| Formula | Space group | System | experimental value | Functional | Remark | Result |
|---|---|---|---|---|---|---|
| Zn₃Hg₂S₄Se | R3m, #160 | - | - | DFT (LDA) | doubtful: it includes the strain energy of another functional's geometry | energy of formation -0.59 eV per atom |
| AlGa₂N₃ | P6₃mc, #186 | - | - | r2SCAN+rVV10 | doubtful: it includes the strain energy of another functional's geometry | energy of formation -1.07 eV per atom |
| half-Heusler SnAuMg | F4̄3m, #216 | - | volume 21.95 Å³/atom (diffraction) | SCAN | - | volume 21.7 Å³ per atom |
| SbTe₄ | P4/mcc, #124 | +1.6% biaxial strain in the (001) plane | - | DFT-PBEsol | - | strain normal to the (001) plane -1.582 % |
| rock-salt HfC | Fm-3m | +2% biaxial strain in the (001) plane | - | PET-OMAD-S (machine-learned potential) | - | energy relative to the unstrained cell 16.09 meV/atom; mean in-plane stress, positive in tension 10.29 GPa |
| Sc4In3AlN8 | Pm | - | - | DFT (LDA) | - | hole mass (harmonic mean over directions) 0.476 m_e |
| InAlSb2 | P-4m2 | - | - | PET-MAD-S 1.6+D3(BJ) (machine-learned potential) | - | energy of formation -0.20 eV per atom |
| CoRu₅ | P3̄m1, #164 | - | - | WC | - | net moment 0.19 μB per atom |